Simulation summary

[PET-OMAD-S (machine-learned potential)] TaW₃Se₈ (space group Pmm2), neutral vacancy on the W sublattice (VW) (site 3 of 3), 24-atom cell, chemical potentials of the pure elements (remark: doubtful: it includes the strain energy of another functional's geometry): formation energy = 4.0 eV
[GGA-PBE] ordered PtGe₀.₅Si₀.₅ (space group Pmn2₁): DOS within ~0.2 eV of EF = 0.235 states/eV per atom
[rev-vdW-DF2] PbV2O6 (space group C2/m) (remark: doubtful): average electron effective mass = 6.59 m_0
[GGA-PBEsol] InGa₂N₃ (space group Cmc2₁), (100) face, thickness t = 9.9 Å: CBM depth below vacuum = 4.9 eV
[RPBE] CoPdNi (space group P3m1): net magnetic moment μ = 0.9 μ_B/atom
[r²SCAN] AgPAsI (space group Pmm2), (110) face, thickness t = 11.0 Å (remark: doubtful: the cells may differ in a second way, such as a distortion that only some of them made, so their differences needn't come from the stated change): CBM depth below vacuum = 4.9 eV
[r²SCAN] WSiO₄ (space group I4₁md): volume per atom = 9 Å³/atom
[PW91] LiAsSe₂ (space group Cc), (010) face, thickness t = 5.4 Å (remark: doubtful: it includes the strain energy of another functional's geometry): surface energy = 0.1 J m⁻²
[GFN1-xTB (tight binding)] Ge2SiC (space group P3m1): DOS within ~0.4 eV of EF = 0.163 states/eV per atom
[GGA-PBEsol] ordered Ta₀.₂₅Nb₀.₇₅C (space group Pmm2), Mo incorporated on the Ta sublattice (MoTa), 1/4 substitution: energy of substitution = 1.1 eV
[GGA-PBEsol] In₂AlAsSb₂ (space group P3m1), neutral As-on-In antisite defect (AsIn) (next to 1 As and 3 Sb), +2% biaxial strain in the (0001) plane of the ordered structure, 24-atom supercell, referenced to the pure elements (remark: doubtful): formation energy = 1.2 eV
[PBE+rVV10L] antimony oxybromide (space group P4/nmm): computed band gap Eg = 1.5 eV
[GGA-PBE] galena (PbS) (space group Fm-3m): volume per atom = 27 Å³/atom; vs experimental value: volume 25.98 Å³/atom (200 K, diffraction)
[r²SCAN] Ca₂BiNbO₆ (space group Amm2), Ta incorporated on the Nb sublattice (TaNb), 1/4 substitution: a-axis lattice constant = 7.421 Å, b = 5.959 Å, unit-cell parameter c = 9.507 Å, ⟨dNN⟩ (dopant site, 4-fold coordination) = 1.848 Å, volumetric strain based on volume per atom = 0.042 %
[LDA] H₄NF Ih, Si incorporated on the N sublattice (SiN), 1/6 substitution: a-axis lattice constant = 4.406 Å, unit-cell parameter c = 7.448 Å, ⟨dNN⟩ (dopant site, 4-fold coordination) = 1.569 Å, volumetric strain based on volume per atom = 9.010 %
[HSE06@PBE] BaAg₂SnS₄ (space group I222), (001) face, thickness t = 8.3 Å: CBM depth below vacuum = 3.7 eV
[GGA-PBE] HfVO4 (space group Pc), (010) surface, 9.9 Å film: max. atomic spin moment ms = 1.064 Bohr magnetons
[PBE+D3] β-gallium selenide, Zn incorporated on the Ga sublattice (ZnGa), doped at 1 in 16, biaxially strained by -0.8% in the (0001) plane (remark: doubtful: the moment doesn't fit the electron count, so bands are partly filled on this k-mesh): net spin magnetic moment per cell = 0.501 Bohr magnetons, max. atomic spin moment ms = 0.027 Bohr magnetons
[HSE06@PBE] low cristobalite (silica), (001) face, thickness t = 7.1 Å: CBM depth below vacuum = 4.2 eV; vs experimental value: SiO2 (amorphous): electron affinity 0.9 eV (300 K, approximate)
[RPBE] GaAl₅As₃P₃ (space group Pmm2): harmonic mean of the directional hole effective masses = 0.261 m_0, mixing energy relative to GaAl₅As₆ and GaAl₅P₆ in the Pmm2 structure = 8.391 meV per atom
[HSE] ordered Mg₀.₅Cd₀.₅Te (space group R3m), (11-20) face, thickness t = 9.2 Å: computed band gap Eg = 2.7 eV
[r2SCAN+rVV10] GeIn₂Te₄ (space group R3m), sheet, 1L (remark: doubtful): WF = 5.3 eV
[HSE06@PBE] perovskite barium zirconium sulfide (space group Pnma), (100) face, thickness t = 7.1 Å: CBM depth below vacuum = 3.8 eV
[PET-OMAD-S+D3(BJ) (machine-learned potential)] alpha-quartz germanium dioxide, (0001) face, thickness t = 9.5 Å: surface energy = 1.0 J m⁻²
[SevenNet-0 (machine-learned potential)] Cs₆OBr₄ (space group R-3c): formation energy from the elements = -1.7 eV per atom
[PBEsol+D3] ordered InTe₀.₅Se₀.₅ (space group P3m1), sheet, 3L (remark: doubtful): CBM depth below vacuum = 4.8 eV
[GGA-PBEsol] TiNbRu₂ (space group P4/mmm): frequency of the lowest Γ-point optical mode (negative values denote imaginary frequencies) = 142.5 1/cm
[r2SCAN+rVV10] ZnInAlS4 (space group R3m), (11-20) surface, 9.9 Å film: ionisation energy = 6.0 eV
[LDA] NiCu₅ (space group C2/m): DOS within ~0.2 eV of EF = 0.409 states/eV per atom
[GGA-PBEsol] HfZrNb2N4 (space group Pmm2): DOS within ~0.4 eV of EF = 0.363 states/eV per atom, mixing energy relative to ZrNbN₂ and HfNbN₂ in the P3m1 structure = 0.352 meV per atom
[GGA-PBEsol] ordered AlP₀.₅As₀.₅ (space group R3m), neutral H interstitial defect (Hᵢ), 28 atoms per supercell (remark: doubtful: the moment doesn't fit the electron count, so bands are partly filled on this k-mesh): net spin magnetic moment per cell = 0.556 Bohr magnetons, max. atomic spin moment ms = 0.044 Bohr magnetons
[GGA-PBE] VNbN₂ (space group Cmc2₁): DOS within ~0.2 eV of EF = 0.155 states/eV per atom